Computed values

Experiment gives unstrained Cr0.25Pt0.75 (Pm-3m) a saturation moment per atom of 0.63 μB (spontaneous magnetization). At the rVV10 level, Cr1 Pt3 (Pm-3m) (constrained to the CrAu3 lattice) shows a net magnetization of 0.7 μ_B/atom.